{"compound": "Pd₂InTe", "space_group": "P6̄m2", "method": "HSE06", "DOS near EF (about ±0.2 eV) [states/eV per atom]": 0.379, "average vF [10⁵ m/s]": 6.388, "polycrystalline shear modulus in the Voigt-Reuss-Hill approximation [GPa]": 30.74, "VRH Young's modulus [GPa]": 84.14, "C11 [GPa]": 134.8, "C12 [GPa]": 98.56}
{"compound": "NbRh", "space_group": "Pmma", "method": "PBEsol+DMFT", "largest local d moment surviving at long times in the paramagnet [μ_B]": 0.166, "largest equal-time local magnetic moment of any d shell [μ_B]": 1.739, "QP mass enhancement": 1.144}
{"compound": "PbHgSi₂P₄", "space_group": "I4̄", "method": "AM05", "DOS near EF (about ±0.2 eV) [states/eV per atom]": 0.187}
{"compound": "HfSc2Zn3", "space_group": "P4/mmm", "method": "r2SCAN", "C33 [GPa]": 126.1, "C44 [GPa]": 80.77, "Poisson's ratio νH in the Hill approximation": 0.279, "longitudinal acoustic velocity (polycrystalline average) [km/s]": 4.755, "aggregate shear-wave velocity VS [km/s]": 2.634, "Debye temperature ΘD from the average sound velocity [K]": 332.4}
{"compound": "SnGePb₁₀", "space_group": "P3m1", "method": "PBEsol", "E_form [eV/atom]": 0.30}
{"compound": "CaLiBi", "space_group": "P4/nmm", "method": "r2SCAN", "remark": "doubtful", "electron effective mass [m_0]": 1.85}
{"compound": "Pb3SeOI2", "space_group": "Cm", "method": "HSE06", "mean distance between the oxygen site and the 5 closest atoms [Å]": 2.780}
{"compound": "Ba₆ZrO₈", "space_group": "Fm3̄m", "method": "rigid-ion Morse (force field)", "bulk elastic modulus [GPa]": 58}
{"compound": "Rb₂NaNF₆", "space_group": "Fm3̄m", "method": "DD-r²SCANH", "computed band-gap energy [eV]": 6.34}
{"compound": "Ta₂Zr₂S₆TeSe", "space_group": "Cm", "method": "PET-OMAD-S (machine-learned potential)", "E_form [eV/atom]": -1.20}
{"compound": "Hf5Te4", "space_group": "I4/m", "method": "vdW-DF2", "E_form [eV/atom]": -0.42}
{"compound": "HfZr₃Pb₂As₂", "space_group": "P3̄m1", "system": "P-3m1 order with 0% unlike pairs", "method": "HSE06", "DOS near EF (about ±0.4 eV) [states/eV per atom]": 0.598}
{"compound": "orthorhombic iron disilicide", "system": "at 4 GPa", "method": "HSE06", "cell length a [Å]": 9.707, "unit-cell parameter b [Å]": 7.611, "cell length c [Å]": 7.680, "crystal density [g cm⁻³]": 5.245, "average nearest-neighbor distance [Å]": 2.283, "minimum first-shell coordination distance d_min of Fe [Å]": 2.280, "lab value": "FeSi2 (Cmce): a = 9.863, b = 7.791, c = 7.833 Å (diffraction, on the paper's own axes); FeSi2 (Cmce) at ambient pressure: density = 4.74 g/cm³"}
{"compound": "NaBeAs", "space_group": "P4/nmm", "method": "MS2", "direction-averaged hole mass mh (harmonic mean) [m_0]": 0.308}
{"compound": "yttrium monocarbide", "space_group": "Cmcm", "method": "r²SCAN+SOC", "E_form [eV/atom]": -0.10}
{"compound": "β-tin monosulfide", "method": "HSE06", "computed band-gap energy [eV]": 0.71, "lab value": "SnS (Pnma): band gap = 1.07 eV"}